First-principles data

Q: What does r2SCAN+rVV10 give for RuSi<sub>2</sub>O<sub>7</sub> (P1) (remark: the magnetic order is undecided)?
A: The net spin moment is 0.05 Bohr magnetons per atom.

Q: What does r2SCAN give for a (001)-oriented CuGa<sub>2</sub>AsSe<sub>2</sub> surface (I-4m2)?
A: The surface formation energy is 0.35 J/m².

Q: What does r2SCAN+rVV10 give for chalcopyrite LiInTe<sub>2</sub> (I-42d)?
A: The bulk modulus B is 28 GPa.

Q: What does r2SCAN+rVV10 give for Mg4InPSe4 (Pmn21)?
A: The heat of formation is -1.22 eV atom⁻¹.

Task: estimate the HSE06+D3 result for YSbSe<sub>4</sub> (Pnma).
Answer: net spin moment 0.00 Bohr magnetons per atom

Task: estimate the r2SCAN result for TiInC (P4/mmm).
Answer: heat of formation -0.09 eV atom⁻¹

Task: estimate the r2SCAN result for Mn2YSi2C (No. 123).
Answer: crystal density 5.37 g/cm³, energy above the convex hull of competing phases 68 meV/atom, cohesive energy E<sub>c</sub> 5.05 eV atom⁻¹ and density of states at the Fermi energy 0.33 per eV per atom

Task: estimate the r2SCAN result for a (110)-oriented P<sub>3</sub>N<sub>5</sub> surface (Pnnm).
Answer: ionization energy 6.84 eV

Q: What does AMSET (on r2SCAN's bands) give for PbMg<sub>2</sub>O<sub>4</sub> (Pmma) (light: lamp, lifetime: 1, gap: G0W0, bands: semilocal)?
A: The μ<sub>n</sub> in the cell is 179.0 cm2/V·s and the hole mobility (μ<sub>h</sub>) of the cell's absorber is 2.3 cm2/V·s.

Q: What does r2SCAN+U give for Cu<sub>2</sub>In<sub>2</sub>O<sub>5</sub> (P2<sub>1</sub>2<sub>1</sub>2)?
A: The bulk modulus B is 156 GPa.

Q: What does r2SCAN+rVV10 give for Mg<sub>3</sub>AgSb<sub>3</sub> (Cm)?
A: The crystal density is 5.17 g/cm³, the energy above the convex hull of competing phases is 25 meV/atom, the cohesive energy E<sub>c</sub> is 2.76 eV atom⁻¹ and the density of states at the Fermi energy is 0.08 per eV per atom.

Task: estimate the r2SCAN+U result for Cr<sub>4</sub>BO<sub>8</sub> (Pnma).
Answer: mean atomic volume 9.3 Å^3/atom

Measurements on LiReO4 (P-1) find a volume of 14.47 Å³/atom (diffraction).
Task: estimate the r2SCAN result for LiReO<sub>4</sub> (P1).
Answer: mean atomic volume 16.7 Å^3/atom

Task: estimate the r2SCAN+rVV10 result for HfSi<sub>2</sub>N<sub>4</sub> (Pnma).
Answer: heat of formation -1.48 eV atom⁻¹

Q: What does a Pourbaix diagram (r2SCAN, with tabulated energies of ions and oxides) give for Bi<sub>4</sub>O<sub>7</sub> (P-1) (pH: 7)?
A: The ΔG<sub>pbx</sub> (pH 7, 1.23 V) is 0.00 eV atom⁻¹, the fraction of non-O, non-H atoms dissolved or released as gas at pH 7 and 1.23 V is 0.00 % and the PBR based on oxygen-containing solid products (pH 7, 1.23 V) is 0.0.

Task: estimate the r2SCAN+rVV10 result for CaPb<sub>3</sub>Se<sub>4</sub> (Pm-3m).
Answer: net spin moment 0.00 Bohr magnetons per atom

Task: estimate the r2SCAN result for Sr<sub>5</sub>As<sub>2</sub>S<sub>2</sub> (Cmcm).
Answer: net spin moment 0.00 Bohr magnetons per atom

Q: What does r2SCAN+rVV10 give for IrSb<sub>2</sub>O<sub>5</sub> (Pmmn)?
A: The heat of formation is -1.13 eV atom⁻¹.

Q: What does r2SCAN+rVV10 give for MnSi<sub>2</sub>Bi (Cmcm)?
A: The net spin moment is 0.00 Bohr magnetons per atom.

Q: What does r2SCAN+rVV10 give for LiFeSe2 (P-42m)?
A: The net spin moment is 0.00 Bohr magnetons per atom.

Task: estimate the r2SCAN result for a (110)-oriented NbWO<sub>4</sub> surface (I4<sub>1</sub>md).
Answer: surface formation energy 1.38 J/m²

Task: estimate the r2SCAN+U result for Cu<sub>2</sub>NiO<sub>3</sub> (C2/m).
Answer: largest local moment 1.65 μB, spontaneous magnetization 0.00 T and energetic preference for ferromagnetism over the lowest-lying alternative ordering -31 meV per magnetic atom

Q: What does r2SCAN give for a (10-10)-oriented NaAu<sub>3</sub>Sn<sub>4</sub> surface (P6<sub>3</sub>mc)?
A: The surface formation energy is 0.52 J/m².

Q: What does PET-MAD, harmonic, on a structure that the potential relaxed and DFT didn't give for RaAg2Au4 (Pnnm)?
A: The lowest zone-center optical phonon frequency (MLIP, imaginary shown as negative) is 31 cm⁻¹, the ω<sub>max</sub>(Γ) (MLIP, no LO-TO splitting) is 146 cm⁻¹, the MLIP-predicted frequency of the softest cell-doubling mode (negative for an unstable mode) is 14 cm⁻¹, the imaginary soft-mode frequency from an ML potential (most negative value, 0 if none) is 0 cm⁻¹, the upper limit of the phonon spectrum predicted by an ML potential is 150 cm⁻¹ and the average phonon frequency from a machine-learning interatomic potential is 77 cm⁻¹.